We ran PBEsol+SOC on RuAu (space group Fddd) and found that its calculated Eg is 0.00 eV.
We ran DFT-HSE06 on hexagonal V4InGaC2 (vanadium indium gallium carbide) (space group P-6m2, No. 187) and found that its calculated Eg is 0.00 eV.
We ran DFT-HSE06 on tetragonal Na2TiWN4 (sodium titanium tungsten nitride) (space group I-4, No. 82) and found that its calculated Eg is 3.55 eV.
We ran HSE06+D3(BJ) on monoclinic VNbMgO2F8 (space group Cm, No. 8) (+2.4% [100] uniaxial strain) and found that its calculated Eg is 4.80 eV.
We ran DFT-PBEsol on trigonal NiPtSb2 (nickel platinum antimonide) (space group P-3m1, No. 164) and found that its calculated Eg is 0.00 eV.
When Na2GeBr2Cl2 (space group Cmmm) (+3% uniaxial strain along [010]) is calculated with DFT-HSE06, the calculated Eg is 3.68 eV.
We ran DFT-HSE06 on orthorhombic Co2ZnSi (cobalt zinc silicide) (space group Cmmm, No. 65) and found that its calculated Eg is 0.00 eV.
In experiments on unstrained CuGaSe2 (I-42d), the band gap is 1.69 eV (single crystal, listed with 7.7 K photoluminescence data). We ran DD-RSH-CAM on chalcopyrite copper gallium diselenide (+0.8% [100] uniaxial strain) and found that its calculated Eg is 1.77 eV.
When trigonal intermetallic BaSrZn2In2 (space group P-3m1, No. 164) is calculated with r²SCAN+SOC, the calculated Eg is 0.00 eV.
When orthorhombic intermetallic Zr2CuAl (space group Pmmm, No. 47) is calculated with DFT-HSE06, the calculated Eg is 0.00 eV.
We ran vdW-DF3-opt2 on trigonal AlGaPSb (space group P3m1, No. 156) and found that its calculated Eg is 0.23 eV.
We ran DFT-HSE06 on Zr2TiGeO8 (space group C222) and found that its calculated Eg is 4.50 eV.
When RbCdClBr2 (space group P21/m) is calculated with DFT (LDA), the calculated Eg is 2.72 eV.
When tetragonal Sr3PtO4 (strontium platinum oxide) (space group I4/mmm, No. 139) (using the Ba3PtO4 cell parameters) is calculated with DD-r²SCANH, the calculated Eg is 3.83 eV.
We ran DFT-r2SCAN on Li2SrTiO4 (space group I-42m) and found that its calculated Eg is 5.25 eV.
We ran MGGAC on trigonal sodium hexachlorotitanate (space group P-3m1, No. 164) and found that its calculated Eg is 2.61 eV.
In the lab, WSSe (R3m) shows an optical gap of 1.77 eV (film, 1 layer, 295 K, micro-photoluminescence peak). When rhombohedral WSSe (space group R3m, No. 160) is calculated with DFT (LDA), the calculated Eg is 0.79 eV.
When orthorhombic Sc3InN4 (scandium indium nitride) (space group Cmmm, No. 65) (+3% isotropic strain within the (001) plane) is calculated with DSH, the calculated Eg is 1.90 eV.
When tetragonal YAu2Ge2 (yttrium gold germanide) (space group I4/mmm, No. 139) (under 6 GPa pressure) is calculated with DFT-HSE06, the calculated Eg is 0.00 eV.
When tetragonal BeMg3O4 (beryllium magnesium oxide) (space group I-42m, No. 121) is calculated with DFT (LDA), the calculated Eg is 4.14 eV.
We ran DFT-HSE06 on orthorhombic Mg3ZnO4 (magnesium zinc oxide) (space group Pmmm, No. 47) and found that its calculated Eg is 4.86 eV.
When tetragonal CaZn2GaSi (calcium zinc gallium silicide) (space group I4mm, No. 107) is calculated with DFT-HSE06, the calculated Eg is 0.00 eV.
When HfAs2O6F2 (space group P-3m1) is calculated with HSE06+D3, the calculated Eg is 5.91 eV.
We ran DFT-PBEsol on Lu4CS2 (space group Cmmm) and found that its calculated Eg is 0.00 eV.
When monoclinic ZnCu2GeTe3S (space group Cm, No. 8) (+3.6% [010] uniaxial strain) is calculated with TM, the calculated Eg is 0.00 eV.
When tetragonal Cd4MgS5 (cadmium magnesium sulfide) (space group I-4m2, No. 119) is calculated with DD-RSH-CAM, the calculated Eg is 3.03 eV.
In the lab, AlAs (F-43m) shows a band gap of 2.17 eV (298 K). When zinc-blende aluminum arsenide is calculated with evGW0@r²SCAN, the calculated Eg is 2.26 eV.
When monoclinic CsNaK2I4 (cesium sodium potassium iodide) (space group P2/m, No. 10) is calculated with MS-PBEl, the calculated Eg is 4.28 eV.
We ran r²SCAN+D3(BJ) on rhombohedral magnesium hafnate (space group R-3, No. 148) (using the CdHfO3 cell parameters) and found that its calculated Eg is 5.22 eV.
We ran DFT-HSE06 on cubic intermetallic Mg2NiCu (space group Fm-3m, No. 225) and found that its calculated Eg is 0.00 eV.
When tetragonal intermetallic Pt2AgZn (space group P4/mmm, No. 123) (under 6 GPa pressure) is calculated with r²SCAN+rVV10, the calculated Eg is 0.00 eV.
Experimentally, unstrained Mo2N (phase not stated) has a band gap of 0 eV (a metal, no gap). We ran DFT-HSE06 on trigonal dimolybdenum nitride (space group P-31m, No. 162) (using the Ta2N cell parameters) and found that its calculated Eg is 0.00 eV.